First-principles data

Q: What does HSE06+D3 give for rhombohedral CBrAs (R3m, no. 160) (under biaxial strain of -0.5% in the (0001) plane)?
A: The V/N is 33 Å3/atom.

Q: What does PET-OMat-S (machine-learned potential) give for cubic SmNiO3 (samarium nickel oxide) (Pm-3m, no. 221)?
A: The V/N is 11 Å3/atom.
In the lab, SmNiO3 (Pnma) shows a volume of 10.96 Å³/atom (diffraction).

Task: estimate the PET-OMat-S (machine-learned potential) result for rhombohedral Pt12Ni3CuNb8 (R-3m, no. 166).
Answer: V/N 16 Å3/atom

Task: estimate the PET-OMat-S+D3(BJ) (machine-learned potential) result for gray As (R-3m) (+1.2% biaxial strain in the (0001) plane).
Answer: V/N 21 Å3/atom
As measured, unstrained As (R-3m) has a volume of 21.33 Å³/atom (78 K, diffraction).

Q: What does DFT-LDA give for MnCu4In (F-43m) (spins parallel)?
A: The V/N is 13 Å3/atom.

Q: What does HSE06+D3 give for orthorhombic C4H6I2N2Zn (Cmcm, no. 63) (at 8 GPa)?
A: The V/N is 12 Å3/atom.
Experiment gives C4H6I2N2Zn (Cmcm) at ambient pressure a volume of 17.37 Å³/atom (220 K, diffraction).

Task: estimate the WC result for niccolite (nickel monoarsenide) (under biaxial strain of +3% in the (10-10) plane).
Answer: V/N 14 Å3/atom
Experiment gives unstrained NiAs (P63/mmc) a volume of 14.07 Å³/atom (diffraction).

Q: What does r²SCAN give for tetragonal Co2LuAs2 (I4/mmm, no. 139)?
A: The V/N is 15 Å3/atom.

Task: estimate the r²SCAN+D3(BJ)-ATM result for tetragonal GaAg3Te4 (I-42m, no. 121).
Answer: V/N 30 Å3/atom

Q: What does PET-OMat-S (machine-learned potential) give for orthorhombic NbTiSb (Pnma, no. 62)?
A: The V/N is 20 Å3/atom.

Q: What does r²SCAN give for tetragonal Pt4Ti3 (I4/mmm, no. 139)?
A: The V/N is 16 Å3/atom.

Q: What does GGA-PBEsol give for rhombohedral TaAuF6 (R-3, no. 148) (remark: doubtful: it relaxed to a cell whose proportions differ from the given one's by over 8%)?
A: The V/N is 17 Å3/atom.

Task: estimate the GGA-PBEsol result for orthorhombic ZrHf3Sb4O2 (Amm2, no. 38).
Answer: V/N 32 Å3/atom

Task: estimate the EAM (force field) result for rhombohedral Al3Cu3Co (R3m, no. 160) (remark: doubtful: it relaxed to a cell whose proportions differ from the given one's by over 8%).
Answer: V/N 14 Å3/atom

Q: What does GGA-PBEsol give for orthorhombic Na2KP (Pmmn, no. 59)?
A: The V/N is 27 Å3/atom.

Task: estimate the r²SCAN+rVV10 result for triclinic C4H6N4O3Se2 (P-1, no. 2) (at 1 GPa).
Answer: V/N 10 Å3/atom

Task: estimate the rigid-ion Morse (force field) result for monoclinic CaSr5O6 (C2/m, no. 12).
Answer: V/N 16 Å3/atom

Task: estimate the HSE result for monoclinic Li3NaH4Se4 (P2, no. 3).
Answer: V/N 20 Å3/atom

Q: What does SevenNet-l3i5 (machine-learned potential) give for tetragonal scheelite BiVO4 (I41/a) (+1.6% biaxial strain in the (001) plane)?
A: The V/N is 13 Å3/atom.
In the lab, unstrained BiVO4 (Pbcn) shows a volume of 13.51 Å³/atom (diffraction).

Task: estimate the MS-B86bl result for hexagonal LiAlO2 (lithium aluminium oxide) (P6_3/mmc, no. 194) (at 4 GPa).
Answer: V/N 10 Å3/atom
As measured, LiAlO2 (P41212) at ambient pressure has a volume of 10.52 Å³/atom (diffraction).

Q: What does r²SCAN give for monoclinic IrLa4SeS2 (P2/m, no. 10) (uniaxial [001] strain of -2.4%)?
A: The V/N is 27 Å3/atom.

Q: What does r²SCAN give for Sn3Ge3Se5Te (P4mm)?
A: The V/N is 26 Å3/atom.

Task: estimate the r²SCAN+rVV10 result for rhombohedral PdSe (palladium monoselenide) (R-3m, no. 166).
Answer: V/N 19 Å3/atom
Measurements on PdSe (P42/mbc) find a volume of 19.50 Å³/atom (153 K, diffraction).

Task: estimate the HSE result for cubic Zn3PdBa (Pm-3m, no. 221) (at 2 GPa).
Answer: V/N 23 Å3/atom